Computed values

compound  space group  case  experimental value  method  remark  result
rubidium auride (RbAu)  Pm-3m, No. 221  +2.25% biaxial strain in the (001) plane, other dimensions held  -  PET-OMat-S (machine-learned potential)  -  energy relative to the unstrained cell 3.207 meV/atom; mean in-plane stress, positive in tension 0.598 GPa
niobium disulphide (NbS2)  I41/a, No. 88  -  -  GGA-PBE  -  density of states within about 0.4 eV of the Fermi level 0.370 states/eV per atom
Nb3WS4Se4  -  isolated sheet, +3% uniaxial strain in its plane, at right angles to a shortest lattice vector, other dimensions held  -  LDA  doubtful  work function 5.85 eV
BaSrSnTiO6  Pmmm, No. 47  +1.5% uniaxial strain along [001], other dimensions held  -  GGA-PBEsol  doubtful  hole mass (harmonic mean over directions) 1.084 m_e
LiLaCdSb2  Pmmm, No. 47  -  -  LDA  -  density of states within about 0.2 eV of the Fermi level 0.362 states/eV per atom
Ge2Al2S5  P-3m1  -  -  rev-vdW-DF2  -  volume 19.0 Å³/atom
MgZnO2  Pmn21, No. 31  +0.8% biaxial strain in the (001) plane  -  PET-MAD-S 1.6 (machine-learned potential)  -  energy relative to the unstrained cell 0.939 meV/atom; mean in-plane stress, positive in tension 1.571 GPa
IrCu  P-6m2, No. 187  -  -  MACE-MPA-0 (machine-learned potential)  without LO-TO splitting  top optical phonon 215 cm-1
lanthanum indate (LaInO3)  R-3c, No. 167  +2% uniaxial strain along [0001]  -  GGA-PBEsol  -  lattice constant a 5.856 Å; lattice constant c 14.22 Å; density 7.119 g/cm³; mean distance to the nearest neighbour 2.186 Å; shortest distance from O to its first shell of neighbours 2.154 Å; longest distance from O to its first shell of neighbours 2.314 Å
SnFeGe  Ima2, No. 46  spins alternating (100) planes  -  GGA-PBE  -  net moment 0.00 μB/atom
Ni3Cu3Sn2  Pmm2  -  -  PET-OMat-S (machine-learned potential)  -  lowest optical phonon at the zone centre (negative if imaginary) 90.69 cm⁻¹
Si  Pm-3m  -  Si (Fd-3m): volume 20.02 Å³/atom (diffraction)  LDA  -  volume 15.7 Å³/atom
cesium monoantimonide (CsSb)  F-43m, No. 216  -  -  revTPSS  -  density of states within about 0.2 eV of the Fermi level 5.407 states/eV per atom; mean Fermi velocity 0.616 10⁵ m/s
Ca2ZrHfO6  P4mm, No. 99  -  -  SCAN  doubtful: it includes the strain energy of another functional's geometry  energy of formation -3.59 eV/atom
ZnGePAs  R3m, No. 160  -  -  PET-OMat-S (machine-learned potential)  -  bulk modulus 59 GPa
LuNiBi  F-43m, No. 216  on the lattice of LuNiSb  -  PBE+U  -  bulk modulus 111 GPa
Li4H4SeSO10  P1, No. 1  +1% uniaxial strain along [100]  -  GGA-PBEsol  -  volume 10.8 Å³/atom
Ga3AlAs4  Pmm2  -  -  GGA-PBEsol  -  volume 22.8 Å³/atom
cesium bismuth molybdate (CsBiMo2O8)  P-3m1, No. 164  on the lattice of CsInMo2O8  -  GGA-PBEsol  doubtful  hole mass (harmonic mean over directions) 1.669 m_e
Hf4Pt3NiGe4  R3m, No. 160  on the lattice of Ti4Pt3NiGe4  -  r²SCAN  -  mean electron mass 1.15 m_e
pyrite-type stannic oxide  Pa-3, No. 205  -2% biaxial strain in the (111) plane  -  rigid-ion Morse (force field)  -  energy relative to the unstrained cell 12.75 meV/atom; mean in-plane stress, positive in tension -9.547 GPa
Sc3B2N5  I4/mmm, No. 139  -  -  GGA-PBEsol  -  volume 9.9 Å³/atom
Zn4Bi3Sb  P-6m2, No. 187  -  -  MACE-MPA-0 (machine-learned potential)  without LO-TO splitting  top optical phonon 167 cm-1
Sr2HfTaO6  P4/mmm, No. 123  +2.25% shear strain between [001] and [110]  -  GGA-PBE  -  calculated band gap 0.00 eV